| Formula | Space group | Case | Theory | Remark | Volume [Å³ per atom] | measured |
|---|---|---|---|---|---|---|
| CaCu2SiS4 | I-42m | - | BLYP | doubtful: it relaxed to a cell whose proportions differ from the given one's by over 8% | 21.4 | - |
| Li2GeMoN4 | I-4 | +2% biaxial strain in the (001) plane | DFT (PBEsol) | - | 12.0 | - |
| Ca3VN3 | Cmcm | - | DFT (PBEsol) | - | 15.5 | volume 16.04 Å³/atom (diffraction) |
| ThCdNAs | R-3m | +0.75% uniaxial strain along [11-20] | revPBE0+SOC | - | 21.1 | - |
| Sc2SiGeSe6 | R3 | -1.5% biaxial strain in the (0001) plane | DFT-LDA | - | 22.5 | - |
| Sc2GaAlN4 | P4/mmm | -1.2% biaxial strain in the (001) plane | PET-OMat-S+D3(BJ) (machine-learned potential) | - | 10.1 | - |
| VIrGe | F-43m | - | PET-OMAD-S (machine-learned potential) | - | 16.1 | - |
| ScGe2 | Cmcm | +1% biaxial strain in the (001) plane | r2SCAN meta-GGA | - | 18.6 | - |